PET-MAD-S 1.6 (machine-learned potential) predicts that cubic Sn3Si5 (space group P-43m) has a volume of 25.3 Å³ per atom.
PW91 gives cubic SrHfO3 (space group Pm-3m) a volume of 14.3 Å³ per atom.
MEAM (force field) predicts that face-centered cubic magnesium metal has a volume of 23.2 Å³ per atom. As measured, Mg (P63/mmc) has a volume of 23.79 Å³/atom (diffraction).
PBEsol predicts that Cd6Te5S (space group P31m) has a volume of 32.5 Å³ per atom.
PBEsol gives SiGe (space group Ama2) a volume of 21.4 Å³ per atom.
PBEsol predicts that rhombohedral NbW2V3C3 (space group R3) has a volume of 11.7 Å³ per atom.
PBE predicts that cubic W5Au3 (space group Im-3m) has a volume of 16.7 Å³ per atom.
MACE-MPA-0+D3(BJ) (machine-learned potential) predicts that triclinic In2AlGa5O12 (space group P1) has a volume of 11.4 Å³ per atom.
revPBE gives HP3-silicon(IV) sulfide a volume of 24.2 Å³ per atom. In experiments on SiS2 (I-42d), the volume is 21.34 Å³/atom (diffraction).
PBE+D3(BJ) predicts that tetragonal SrO10 (space group P4/mcc) has a volume of 12.9 Å³ per atom.
SevenNet-0 (machine-learned potential) gives Ag2In2Se3S (space group C2) a volume of 28.1 Å³ per atom.
rigid-ion Morse (force field) gives orthorhombic tridymite (silicon dioxide) (space group C2221) a volume of 15.2 Å³ per atom. Measurements on SiO2 (C2221) find a volume of 15.08 Å³/atom (diffraction).
PBEsol gives tetragonal In2SbP (space group P-4m2) a volume of 29.8 Å³ per atom.
rigid-ion Morse (force field) predicts that monoclinic MgZn3Ge4O12 (space group C2) has a volume of 12.9 Å³ per atom.
r2SCAN predicts that trigonal Sr3TaNb2O9 (space group P-3m1) has a volume of 13.2 Å³ per atom.
PET-MAD-S 1.6 (machine-learned potential) predicts that Li5Zn (space group P-62m) has a volume of 17.5 Å³ per atom.
SCAN gives Si5C3 (space group P-43m) a volume of 12.5 Å³ per atom.
PBEsol gives tetragonal Al2AsN (space group P-4m2) a volume of 15.6 Å³ per atom.
PET-OMat-S+D3(BJ) (machine-learned potential) predicts that tetragonal SnPbO2 (space group P4mm) has a volume of 18.4 Å³ per atom.
PBE gives hexagonal RhCo (space group P63/mmc) a volume of 12.9 Å³ per atom.
MACE-MPA-0 (machine-learned potential) gives In (space group I4/mmm) (remark: doubtful) a volume of 27.2 Å³ per atom. As measured, In (I4/mmm) has a volume of 25.49 Å³/atom (diffraction).
optB88-vdW predicts that monoclinic ScYO3 (space group C2/m) has a volume of 12.5 Å³ per atom.
PBE predicts that rhombohedral Al2CS (space group R3m) has a volume of 15.7 Å³ per atom.
r2SCAN gives weberite-type Na2NiAlF7 a volume of 11.7 Å³ per atom.
r²SCAN+rVV10 predicts that monoclinic HfWO5 (space group Pm) has a volume of 13.4 Å³ per atom.
r²SCAN+D3(BJ) gives rock-salt barium monoxide a volume of 21.4 Å³ per atom.
PET-OMAD-S (machine-learned potential) predicts that tetragonal tin monophosphide (space group I4mm) has a volume of 21.6 Å³ per atom.
vdW-DF-cx gives monoclinic tellurium (space group C2) a volume of 33.1 Å³ per atom. When Te (P3121) is measured, the volume is 34.00 Å³/atom (diffraction).
revPBE gives triclinic InGaP2N4O2 (space group P1) a volume of 13.2 Å³ per atom.
PET-OMat-S+D3(BJ) (machine-learned potential) gives trigonal Na2PdC2 (space group P-3m1) a volume of 17.6 Å³ per atom.
PBEsol predicts that tetragonal La2WO6 (space group I-42m) has a volume of 16.3 Å³ per atom. As measured, La2WO6 (Pmn21) has a volume of 15.04 Å³/atom (298 K, diffraction).
LDA gives CoAuPb4 (space group I422) a volume of 22.2 Å³ per atom.